{"formula": "Ca2 O6 Sb1 Ta1", "sg": "I4/m, tetragonal", "case": "under 4 GPa pressure", "xc": "HSE03", "theoretical min. direct gap [eV]": 2.306}
{"formula": "Ge3 S4 Sn1", "sg": "Pm, monoclinic", "xc": "PW91", "theoretical min. direct gap [eV]": 1.229, "measured": "Ge0.75Sn0.25S (Pnma): smallest direct gap = 1.43 eV (nanostructure, diffuse reflectance)"}
{"formula": "Ge1 O4 Sn1", "sg": "Pmn21, orthorhombic", "case": "-2% [100] uniaxial strain", "xc": "PBE0@PBE", "theoretical min. direct gap [eV]": 3.666}
{"formula": "K1 O6 Ti2 Y1", "sg": "Amm2, orthorhombic", "case": "lattice fixed to that of KYHf2O6", "xc": "LAK", "theoretical min. direct gap [eV]": 3.270}